{"compound": "Pb4ZnTe5", "space_group": "C2/m", "method": "DFT-PBEsol", "ΔHf [eV/atom]": -0.30}
{"compound": "barium orthovanadate", "space_group": "R-3m", "system": "-1% biaxial strain in the (0001) plane", "method": "SCAN+rVV10", "computed Eg^dir [eV]": 4.437, "observed": "unstrained Ba3V2O8 (R-3m): optical gap = 3.57 eV (powder, diffuse reflectance edge)"}
{"compound": "Ba2CoPtN", "space_group": "P4/mmm", "method": "DFT-PBEsol", "remark": "not the ground state; doubtful", "elastic stiffness c33 [GPa]": 271.8, "elastic stiffness c44 [GPa]": 15.40, "VRH Poisson's ratio": 0.318, "longitudinal sound velocity vl (polycrystalline) [km s⁻¹]": 3.790, "transverse wave speed cT in a polycrystalline solid [km s⁻¹]": 1.957, "θD from the mean sound velocity [K]": 233.8}
{"compound": "Cr3NbHf2N6", "space_group": "P3m1", "system": "at 2.5 GPa", "method": "DFT-PBEsol", "magnetization M [μ_B/atom]": 0.59}
{"compound": "MgCrIn4Se8", "space_group": "R3m", "method": "HSE12s", "magnetization M [μ_B/atom]": 0.27}
{"compound": "TaWSSe3", "space_group": "P-3m1", "system": "at 2 GPa", "method": "r2SCAN+D3(BJ)-ATM+SOC", "electronic density of states near the Fermi level (within about 0.4 eV) [states/eV per atom]": 0.307}
{"compound": "NaLiZnTe2", "space_group": "I-4m2", "method": "DFT-r2SCAN", "V/N [Å3/atom]": 26.7}
{"compound": "β-zinc pyrovanadate", "space_group": "C2/m", "system": "+1.8% shear strain between [010] and [100]", "method": "optB88-vdW", "remark": "doubtful: the cells may differ in a second way, such as a distortion that only some of them made, so their differences needn't come from the stated change", "me* [m₀]": 1.47}
{"compound": "Ga5AlN3As3", "space_group": "Cm", "system": "on the lattice of Ga5AlN3P3", "method": "DFT-PBEsol", "electronic density of states near the Fermi level (within about 0.4 eV) [states/eV per atom]": 0.053}
{"compound": "Fe5Co2Ni", "space_group": "I4/mmm", "system": "+2% biaxial strain in the (001) plane", "method": "BEEF-vdW", "electronic density of states near the Fermi level (within about 0.2 eV) [states/eV per atom]": 0.845, "spin polarization around the Fermi energy [%]": -64.84, "max. atomic spin moment ms [Bohr magnetons]": 2.741}
{"compound": "Sn3Bi6Te11Se", "space_group": "Cm", "method": "PET-OMat-S (machine-learned potential)", "remark": "doubtful: it includes the strain energy of another functional's geometry", "ΔHf [eV/atom]": -0.26}
{"compound": "C3H3N7O3", "space_group": "P-1", "system": "-1.6% biaxial strain in the (100) plane", "method": "rVV10", "V/N [Å3/atom]": 10.5, "observed": "unstrained C3H3N7O3 (P-1): volume = 10.86 Å³/atom (150 K, diffraction)"}
{"compound": "CsCuCoS2", "space_group": "I-4m2", "method": "optB86b-vdW", "magnetization M [μ_B/atom]": 0.52}
{"compound": "Cd3Zn3S2Se4", "space_group": "Pm", "system": "+0.8% biaxial strain in the (001) plane", "method": "DFT-r2SCAN", "me* [m₀]": 0.13}
{"compound": "TiSnTaS6", "space_group": "R3", "system": "-0.8% biaxial strain in the (0001) plane", "method": "rVV10", "V/N [Å3/atom]": 21.7}
{"compound": "PbHg2S3", "space_group": "Cc", "method": "DFT-r2SCAN", "computed Eg^dir [eV]": 1.605}
{"compound": "Na3CrCl6", "space_group": "P-31c", "method": "r2SCAN+rVV10", "max. atomic spin moment ms [Bohr magnetons]": 2.719}
{"compound": "Ca5Pb4Al", "space_group": "P4/mmm", "method": "r2SCAN-L", "electronic density of states near the Fermi level (within about 0.2 eV) [states/eV per atom]": 0.391}
{"compound": "PbMoO4", "space_group": "I41/amd", "method": "PET-MAD-S 1.6 (machine-learned potential)", "V/N [Å3/atom]": 17.1, "observed": "PbMoO4 (I41/a): volume = 14.90 Å³/atom (diffraction)"}
{"compound": "Al8Sn", "space_group": "I4/mmm", "method": "DFT-r2SCAN", "ΔHf [eV/atom]": 0.11}
{"compound": "In2GaAs3", "space_group": "C2/m", "system": "+2% biaxial strain in the (001) plane", "method": "SevenNet-0 (machine-learned potential)", "remark": "doubtful: this method may have relaxed the cell to another structure than the given one", "V/N [Å3/atom]": 23.8}
{"compound": "Ba2FeF6", "space_group": "I4/mmm", "method": "PBEsol+DMFT", "largest long-lived d-shell local moment in the paramagnetic state [Bohr magnetons]": 3.903, "maximum instantaneous local moment of a d shell [Bohr magnetons]": 3.915}
{"compound": "ordered Mg0.25Hg0.75S0.25Se0.75", "space_group": "P3m1", "method": "SG4", "remark": "without LO-TO splitting", "highest Γ-point phonon frequency [cm-1]": 283}
{"compound": "Co21B6Sn2", "space_group": "Fm-3m", "method": "DFT-r2SCAN", "V/N [Å3/atom]": 10.0}